Calculated properties

Within GGA-PBEsol, Sc2AlN3 [I4/mmm] is found to have a ρ_calc of 4.238 g cm⁻³, a mean NN distance of 2.092 Å, a unit-cell edge length a of 3.098 Å, a lattice parameter c of 12.97 Å and an average distance from the Al site to its 6 nearest neighbors of 2.151 Å. Within PET-MAD-S 1.6+D3(BJ) (machine-learned potential), Na₄SrTe₂F₂ [P4/mmm, no. 123] is found to have a stiffness matrix element C11 of 55.98 GPa, a stiffness matrix element C12 of 20.49 GPa, a stiffness matrix element C13 of 0.88 GPa, a stiffness matrix element C33 of 9.27 GPa and a stiffness matrix element C44 of -6.50 GPa. Within MACE-MPA-0 (machine-learned potential), CoNiGe₂ [Pmc2₁, no. 26] is found to have a volume of 13.5 Å^3/atom. InGaP2 [P3m1] was studied in PET-OMat-S (machine-learned potential) (remark: without LO-TO splitting), where its highest Γ-point phonon frequency equals 340 cm^-1. In the lab, InGaP2 (alloy, F-43m) shows a highest zone-centre phonon of 372 cm⁻¹ (infrared transmission). Within PET-OMAD-S (machine-learned potential), NbAs [P63/mmc] is found to have a volume of 17.7 Å^3/atom. In experiments on NbAs (I41md), the volume is 17.39 Å³/atom (diffraction). Within revPBE+D3(BJ), InLi3Se2 [Cmme] is found to have a volume of 29.6 Å^3/atom. Ti₂HfMoC₄ [P2/m, no. 10] was studied in LAK, where its DOS within ~0.2 eV of E_F equals 0.358 states/eV per atom. Within PET-MAD-S 1.6 (machine-learned potential), a nanosheet of Ge₂SSe (remark: doubtful: it relaxed to a cell whose proportions differ from the given one's by over 8%) is found to have a lowest optical phonon frequency at Γ (imaginary shown as negative) of 41.64 cm^-1. Within GGA-PBEsol, HfTiSi₂ [Cmmm, no. 65] is found to have a unit-cell edge length a of 3.742 Å, a lattice parameter b of 4.396 Å, a lattice parameter c of 7.581 Å, a ρ_calc of 7.526 g cm⁻³, a mean NN distance of 2.630 Å and a shortest Si–neighbor distance in the first coordination shell of 2.595 Å. AlBNSb [P3m1, no. 156] was studied in rVV10, where its ΔE_f equals 0.21 eV per atom. NaLiTaNbO₆ [R3, no. 146] (-0.5% uniaxial strain along [1-100]) was studied in GGA-PBE, where its mean lateral strain ε_lat equals 0.117 %. InAuO [Cmme, no. 67] was studied in PBE+D4, where its ΔE_f equals -0.28 eV per atom. Within RPBE, cubic perovskite potassium magnesium fluoride (-1% biaxial strain in the (110) plane) is found to have a mean in-plane stress (negative in compression) of -1.269 GPa. rhombohedral antimony [R3̄m, no. 166] (-2% biaxial strain in the (0001) plane) was studied in SevenNet-0 (machine-learned potential), where its volume equals 31.5 Å^3/atom. As measured, unstrained Sb (R-3m) has a volume of 29.96 Å³/atom (4 K, diffraction). Within PET-OMat-S (machine-learned potential), GeSi₃O₈ [C2/m, no. 12] is found to have a volume of 8.4 Å^3/atom. Zn₃Se₂Te [P3̄m1, no. 164] was studied in PET-OMat-S (machine-learned potential) (remark: without LO-TO splitting), where its highest Γ-point phonon frequency equals 158 cm^-1.